Simulation summary

crystal, symmetry, system, functional, remark, result, experiment
Mg₂Ir₃Sb, "P3̄m1, no. 164", -, DFT (PBEsol), without LO-TO splitting, top zone-centre optical mode 329 1/cm, -
MgCu2O3, Pmmn, "(010) surface, 18.7 Å film", DFT (PBEsol), -, DOS near EF (about ±0.2 eV) 0.473 states/eV per atom, -
Sc2CuGa2, C2/m, "(010) surface, 4.1 Å film", DFT (r2SCAN), -, work function 3.8 eV, -
(110)-oriented MgHN surface, "Ama2, no. 40", 7.0 Å film, LAK, -, calculated band-gap energy 2.5 eV, -
Hf₂TaSe₃Te₃, "Cm, no. 8", "ultrathin sheet, 2 layers", r2SCAN+D3(BJ)-ATM+SOC, -, work function 4.7 eV, -
1T-platinum(IV) sulfide, -, -, r2SCAN0, -, calculated largest spacing between adjacent energy levels near the Fermi level 1.872 eV; calculated occupied-unoccupied gap 1.872 eV, "band gap 0.7 eV (powder, quoted from Hulliger)"
(100)-oriented Sr₂In₂O₅ surface, "C2/m, no. 12", 4.8 Å film, r2SCAN+rVV10, -, surface formation energy 0.8 J/m^2, -
Mg5Zn3Se8, Cmm2, "Bi substituting for Zn (site 2 of 2), 1 in 6", MS-B86bl, -, total magnetic moment per cell 1 Bohr magnetons; maximum local spin moment 0.298 Bohr magnetons, -
Sc₄RhPt₂Pd, "R3̄m, no. 166", "neutral vacant Sc site (Va_Sc) (next to 3 Pd, 4 Pt and 1 Rh), 32-atom cell", hybrid DFT (HSE06), -, DOS near EF (about ±0.4 eV) 0.462 states/eV per atom, -
GeSi₈C, "Cm, no. 8", -, DFT (PBEsol), -, lattice parameter a 6.431 Å; unit cell dimension b 3.717 Å; cell parameter along the c axis 15.45 Å; density ρ 2.808 g/cm3; mean nearest-neighbor separation 2.221 Å; mean Ge–neighbor distance (4 nearest neighbors) 2.341 Å, -
MoNi₃, "P6₃/mmc, no. 194", "neutral vacant Mo site (Va_Mo), 24-atom cell, Ni-rich", hybrid DFT (HSE06), doubtful: it includes the strain energy of another functional's geometry, E_f 1.3 eV, -
HfSSe, C2/c, "sheet, 1 layer", DFT (LDA), -, ionization potential 6.1 eV, -
CoPd, "P3m1, no. 156", -, r2SCAN+rVV10, doubtful, total magnetic moment per cell 27.36 Bohr magnetons, -
(110)-oriented CaIrO3-type magnesium metagermanate surface, -, 5.4 Å film, DFT (r2SCAN), -, calculated band-gap energy 2.8 eV, "bulk MgGeO3 (Pbca): optical gap 5.68 eV (polycrystal, 295 K, diffuse reflectance)"
Y₂Fe₂CSi₂, "C2/m, no. 12", "neutral vacant Fe site (Va_Fe), 28-atom cell", hybrid DFT (HSE06), -, DOS near EF (about ±0.4 eV) 0.316 states/eV per atom, -
Au8Ag3, C2/m, "(100) surface, 8.8 Å film", HISS, -, calculated band-gap energy 0.0 eV, -
AgCd₂AlS₄, "I4̄2m, no. 121", -, r2SCAN-L, -, formation energy -0.8 eV atom⁻¹, -
Ca₂TiRh₄As₃, "P4̄m2, no. 115", "P replacing As (P_As) (4-fold site), 1 in 9", DFT (r2SCAN), -, ΔE_sub -0.3 eV, -
MgRuFeP₂, "I4̄m2, no. 119", "neutral vacant Ru site (Va_Ru), 25-atom cell", DFT (r2SCAN), -, DOS near EF (about ±0.4 eV) 0.531 states/eV per atom, -
(112̄0)-oriented V₄ZnGeC₂ surface, "P6̄m2, no. 187", 5.9 Å film, DFT (PBEsol), -, DOS near EF (about ±0.2 eV) 0.872 states/eV per atom, -
CuIn2PSe2, I-4m2, "(100) surface, 10.3 Å film", hybrid DFT (HSE06), -, electron affinity χ 4.3 eV, -
FeCo₂Pt₃Ni₂, "P4mm, no. 99", "Au replacing Co (Au_Co) (next to 4 Co and 8 Pt), 12.5% Au", DFT (r2SCAN), -, DOS near EF (about ±0.4 eV) 0.755 states/eV per atom; spin polarisation in the vicinity of the Fermi level -60.41 %; total magnetic moment per cell 37.44 Bohr magnetons; maximum local spin moment 3.067 Bohr magnetons, -
HfZr3VN5, I4mm, "neutral Zr vacancy (site 2 of 3), 50-atom cell, from the pure elements", r2SCAN+rVV10, not the ground state; doubtful: it includes the strain energy of another functional's geometry, E_f 3.9 eV, -
Fe₃Pt₂Ni, "C2/m, no. 12", -, DFT (PBEsol), -, shortest nearest-neighbor distance 2.530 Å, -
Ti4Co7Ge6, Im-3m, -, optB88-vdW, -, DOS near EF (about ±0.4 eV) 0.801 states/eV per atom, -
(110)-oriented Cr₃CN surface, "Cmcm, no. 63", 5.3 Å film, DFT (r2SCAN), -, surface formation energy 2.6 J/m^2, -
(112̄0)-oriented Ga₃AlP₃Sb surface, "R3m, no. 160", 9.9 Å film, DFT (PBEsol), -, calculated lowest direct bandgap 0.907 eV, -
FePd6Zn5, C2/m, "(100) surface, 19.6 Å film", BEEF-vdW, -, work function 4.9 eV, -
Cs₂HgBr, "Cmcm, no. 63", -, r2SCAN+SOC, doubtful: it includes the strain energy of another functional's geometry, formation energy -1.2 eV atom⁻¹, -
(001)-oriented Sc₃BiTe₂ surface, "Immm, no. 71", 12.4 Å film, HSE12s, -, calculated band-gap energy 0.0 eV, -
CuPtBiS3, P212121, "Se substituting for S (next to 1 Cu and 2 Pt), 1 in 24", DFT (r2SCAN), -, ΔE_sub 0.3 eV, -
NbAu, P4/mmm, -, DFT (PBEsol), -, DOS near EF (about ±0.2 eV) 0.881 states/eV per atom; Fermi velocity averaged over the Fermi surface 5.488 10⁵ m/s, -